DFT results

Ba5SrGaBiO2 [Pmm2]
functional: PBE
V/N: 32 Å³ per atom

double perovskite InAgCs2Br6 [Fm-3m]
functional: PBE+D3(BJ)
V/N: 34 Å³ per atom

fluorite-type Al2Pt
functional: MACE-MPA-0 (machine-learned potential)
V/N: 17 Å³ per atom
measured: volume = 17.20 Å³/atom (diffraction)

AlBN2 [Cm]
functional: r2SCAN
V/N: 9 Å³ per atom

HgCdSeTe [R3m]
functional: Stillinger-Weber (force field)
V/N: 31 Å³ per atom

ZnCd2S2Se [I-4m2]
functional: Stillinger-Weber (force field)
V/N: 24 Å³ per atom

TaHf2S5Se [Cm]
functional: PBE+D3(BJ)
V/N: 21 Å³ per atom

W2B [I4/mcm]
functional: SevenNet-l3i5 (machine-learned potential)
V/N: 12 Å³ per atom
measured: volume = 12.26 Å³/atom (diffraction)